* ordered Ga0.25Al0.75N (Cm), (010) face, 7.9 Å thin film: AM05 (remark: doubtful: it includes the strain energy of another functional's geometry) surface energy γ 2.30 J/m2
* WMoS2Te2 (Cm): r2SCAN+D3(BJ) average layer spacing d_avg 6.528 angstrom
* wurtzite InSb, (10-10) face, 16.2 Å thin film: WC E_vac − E_CBM 4.18 eV [experimental value: InSb (cubic, F-43m): electron affinity 4.59 eV]
* ferroelectric orthorhombic HfO2, substitutional Zr on the Hf site (Zr_Hf), substituted fraction x = 1/8: r2SCAN unit-cell edge length a 5.230 angstrom, cell length b 5.017 angstrom, lattice parameter c 5.045 angstrom, average of the 7 shortest interatomic distances from the doping site 2.161 angstrom, volume change per atom 0.479 %
* AsSbCl3I3 (P3), 2D sheet, 1L nanosheet: HSE06 (remark: doubtful) E_vac − E_VBM 7.48 eV
* IrWO5 (Amm2), neutral Ir on the W site (Ir_W), 28-atom host supercell: PBE density of states within about 0.4 eV of the Fermi energy 0.304 states/eV per atom
* In2AlP2As (P3m1), (11-20) face, 6.2 Å thin film: HSE06@PBE E_vac − E_VBM 5.71 eV
* Au2P3 (C2/m): SevenNet-l3i5 (machine-learned potential) atomic volume 19.6 Å3/atom [experimental value: volume 18.77 Å³/atom (diffraction)]
* Al3PAs2 (P3m1), (11-20) face, 6.0 Å thin film: HSE06 calculated electronic band gap 0.99 eV
* Y3Ag3PbSi2 (P-6): PBE E_form -0.52 eV/atom
* Sb4PTe5, 2D sheet, middle impurity pair: HSE06 calculated largest gap near EF 1.010 eV, calculated energy gap between occupied and unoccupied states 0.000 eV
* FePTe3, 2D sheet: PBEsol calculated electronic band gap 0.00 eV
* L12 ZrIr3 (Pm-3m), (111) surface, 9.2 Å film: PET-OMat-S (machine-learned potential) surface energy γ 2.12 J/m2
* In3B2AlSb6 (P2): r2SCAN unit-cell edge length a 5.993 angstrom, cell length b 6.204 angstrom, lattice parameter c 9.470 angstrom
* W2Cr5 (C2/m): PBEsol Debye temperature from elastic wave velocities 477.2 K
* fcc In, (111) face, 8.3 Å thin film: LDA (remark: doubtful: it includes the strain energy of another functional's geometry) surface energy γ 0.48 J/m2 [experimental value: In (I4/mmm): mean surface energy 0.674 J/m² (high temperature, near melting point)]
* MgCdS2 (R3m), (11-20) surface, 4.1 Å film: PBEsol surface energy γ 0.45 J/m2
* AuCu3-type ScIn3 (Pm-3m), (111) surface, 10.3 Å film: PBEsol E_vac − EF 4.15 eV
* SnBiSbTe4 (R3m), 2D sheet, 1L nanosheet: PBE+rVV10L (remark: doubtful) E_vac − E_VBM 4.99 eV
* ZrCl3 (P6_3/mcm), substitutional Ta on the Zr site (Ta_Zr), substituted fraction x = 1/6: PBE+D3(BJ) (remark: doubtful) density of states within about 0.4 eV of the Fermi energy 0.399 states/eV per atom
* ordered Ga1.5Al0.5O3 (R3), neutral Al monovacancy (V_Al), 40-atom host supercell: PBEsol calculated largest gap near EF 3.093 eV, calculated energy gap between occupied and unoccupied states 0.000 eV [experimental value: Ga1.5Al0.5O3 (alloy, monoclinic beta, C2/m): band gap 5.15 eV (film, XPS energy loss onset)]
* orthorhombic RhGe, (100) face, 11.3 Å thin film: PBEsol surface energy γ 2.25 J/m2
* Hf3Nb5C5N3 (Amm2): r2SCAN (remark: doubtful: the cell and its end members may not have kept one structure) mixing energy relative to Hf3Nb5N8 and Hf3Nb5C8 in the Amm2 structure -35.94 meV/atom
* Ba3Pb2Ge7 (C2/m): PET-OMAD-S (machine-learned potential) Debye temperature from elastic wave velocities 183.1 K
* ordered Sc0.6Ga0.4N (R-3m): LDA mass density 5.626 g/cm³, avg. NN distance rNN 2.154 angstrom, unit-cell edge length a 3.090 angstrom, lattice parameter c 36.88 angstrom, mean interatomic distance between gallium and its 6 nearest neighbouring atoms 2.133 angstrom
* CoAl6, (001) film, about 13 Å thick, with Ti for the outermost Al: r2SCAN density of states within about 0.2 eV of the Fermi energy 0.473 states/eV per atom, spin polarization near EF -2.51 %, largest single-site spin moment (m_max) 0.365 Bohr magnetons
* orthorhombic Cu2GeSe3 (Imm2), (100) surface, 4.0 Å film: r2SCAN (remark: doubtful: it includes the strain energy of another functional's geometry) surface energy γ 0.32 J/m2
* Na2Te (Pnma), (010) face, 4.8 Å thin film: PBE0@PBE calculated electronic band gap 3.12 eV
* AlBP2 (P-4m2): PBEsol (remark: doubtful) static k value 11.4
* CdRh2O4 (Fd-3m): r2SCAN mass density 7.411 g/cm³, avg. NN distance rNN 2.075 angstrom, unit-cell edge length a 8.816 angstrom, mean interatomic distance between cadmium and its 4 nearest neighbouring atoms 2.186 angstrom [experimental value: a = 8.781 Å (spinel)]
* CdSb4 (P21/c): PET-MAD-S 1.6 (machine-learned potential) E_form 0.02 eV/atom
* ordered NbAs0.5P0.5 (Imm2): SevenNet-l3i5 (machine-learned potential) (remark: without LO-TO splitting) top zone-centre optical mode 332 cm^-1